Computed values

Crystal; Symmetry; Case; lab value; Theory; Remark; Result
rhombohedral BaAlBTiO6; R3; -; -; GGA-PBE; -; Debye temperature (elastic) 342.5 K
Ga5AlN4As2; P3m1; neutral Al interstitial, 36-atom cell, from the pure elements; -; MACE-MPA-0 (machine-learned potential); -; E_form 1.00 eV
trigonal ScGe2SbTe5; P3m1; neutral germanium on the antimony site, relative to the pure elements, supercell of 36 atoms; -; GGA-PBE; doubtful: it includes the strain energy of another functional's geometry; E_form -0.14 eV
trigonal CoNiCu; P3m1; (11-20)-oriented surface, 4.9 Å thick film; -; PET-OMat-S (machine-learned potential); -; surface energy γ 2.18 J m-2
cubic manganese selenide; Fm-3m; (001)-oriented surface, 13.1 Å thick film; -; GGA-PBE; not the ground state; workfunction 3.92 eV
orthorhombic indium monoselenide; Pnnm; (010)-oriented surface, 11.1 Å thick film; InSe (R3m): work function 4.5 eV ((001) face, XPS secondary-electron cutoff); GGA-PBEsol; -; workfunction 4.43 eV
monoclinic InSbTe3; C2/m; atomically thin sheet, number of layers: 1; -; PBE+D3(BJ); -; cleavage energy Ecl 0.44 J m-2
CrAu4; I4/m; (110) surface, 9.3 Å film; -; GGA-PBE; -; net magnetic moment μ 0.80 μB/atom
beta-tin nitride; P63/m; (0001)-oriented surface, 3.4 Å thick film; -; PET-OMat-S (machine-learned potential); doubtful: the cells may differ in a second way, such as a distortion that only some of them made, so their differences needn't come from the stated change; surface energy γ 0.79 J m-2
rhombohedral YInTeSe; R3m; (11-20)-oriented surface, 6.3 Å thick film; -; GGA-PBEsol; -; ionization energy 4.39 eV
tetragonal cupric oxide; P42/mmc; (101)-oriented surface, 10.1 Å thick film; -; GGA-PBE; -; near-Fermi-level density of states (DOS, window half-width ≈ 0.2 eV) 0.594 states/eV per atom
MgCd2HgSe4; Cm; (010) surface, 6.4 Å film; -; HSE06@PBE; -; ionization energy 6.20 eV
tetragonal MgSn3O4; I4mm; atomically thin sheet, 2 monolayers; -; LDA; -; calculated band-gap energy 1.59 eV
Fe2P-type barium iodide; -; selenium-on-iodine substitution (4-fold site), doped with 16.7% selenium; -; r²SCAN; -; "net μ_spin per cell 1 Bohr magnetons; maximum local spin moment 0.377 Bohr magnetons"
Nb; -; (001) film, about 12 Å thick, with Mo for the outermost Nb; -; GGA-PBE; doubtful; net magnetic moment μ 0.14 μB/atom
trigonal InAl2Sb3; P3m1; (11-20)-oriented surface, 6.7 Å thick film; -; GGA-PBE; -; surface energy γ 0.47 J m-2